- ZrLiNO [Pmmn, no. 59]: r²SCAN-L (remark: doubtful) hole eff. mass (directional harmonic avg.) 0.480 m₀
- sinoite (disilicon dinitride oxide), +3.6% shear deformation between [100] and [010]: LAK hole eff. mass (directional harmonic avg.) 2.400 m₀
- In4Al2P3As3 [P3m1]: optB88-vdW hole eff. mass (directional harmonic avg.) 0.111 m₀
- Cd₃MgTe₄ [I4̄2m, no. 121], under biaxial strain of -0.75% in the (110) plane: DFT (r2SCAN) hole eff. mass (directional harmonic avg.) 0.294 m₀, energy relative to the unstrained structure 0.912 meV/atom, mean in-plane normal stress in the tension-positive convention -0.478 GPa
- Sr3SnHf2O9 [P4/mmm], at 1.5 GPa: DFT (PBEsol) hole eff. mass (directional harmonic avg.) 1.274 m₀
- MgNa₂H₄ [I4/mmm, no. 139]: DFT (PBEsol) (remark: doubtful) hole eff. mass (directional harmonic avg.) 0.964 m₀
- CsPbBr3 [P4/mbm], +2.4% biaxial strain in the (001) plane: DFT (r2SCAN) hole eff. mass (directional harmonic avg.) 0.234 m₀, energy relative to the unstrained structure 4.664 meV/atom, mean in-plane normal stress in the tension-positive convention 0.784 GPa [measured: unstrained CsPbBr3 (Pnma): hole mass 0.24 m_e (single crystal, angle-resolved photoelectron spectroscopy)]
- C₂N₂S₂Se [Pnma, no. 62], (001) biaxial strain, ε_∥ = +3.6%, ε_⊥ = 0: r²SCAN+D3(BJ)-ATM hole eff. mass (directional harmonic avg.) 2.700 m₀, energy relative to the unstrained structure 3.798 meV/atom, mean in-plane normal stress in the tension-positive convention 0.786 GPa
- C₁₃H₁₀N₄Te₅ [C2, no. 5], under biaxial strain of -0.75% in the (010) plane: rVV10 hole eff. mass (directional harmonic avg.) 1.170 m₀, energy relative to the unstrained structure 0.186 meV/atom, mean in-plane normal stress in the tension-positive convention -0.285 GPa
- C₁₈H₁₄O₂S₂ [P1̄, no. 2], pressurized to 1 GPa: rVV10 hole eff. mass (directional harmonic avg.) 1.429 m₀
- K₂CaSe₂ [P3̄m1, no. 164], under biaxial strain of +1.6% in the (101̄0) plane: DFT (PBEsol) (remark: doubtful) hole eff. mass (directional harmonic avg.) 2.317 m₀
- Li₄OBr₂ [I4/mmm, no. 139], (110) biaxial strain, ε_∥ = +2%, ε_⊥ = 0: AM05 (remark: doubtful) hole eff. mass (directional harmonic avg.) 2.458 m₀
- BaAl2O4 [P6322]: DFT (PBEsol) (remark: doubtful) hole eff. mass (directional harmonic avg.) 3.257 m₀
- Cd₄OS₃ [Pmn2₁, no. 31], uniaxial [100] strain of +1.5%: DFT (r2SCAN) hole eff. mass (directional harmonic avg.) 0.431 m₀, energy relative to the unstrained structure 0.731 meV/atom, uniaxial stress σ (positive in tension) 0.712 GPa
- C₇H₇NO₃Se [P1̄, no. 2]: rVV10 (remark: doubtful) hole eff. mass (directional harmonic avg.) 3.574 m₀
- wolframite-type indium vanadate, under biaxial strain of +2% in the (100) plane: HLE17 hole eff. mass (directional harmonic avg.) 1.384 m₀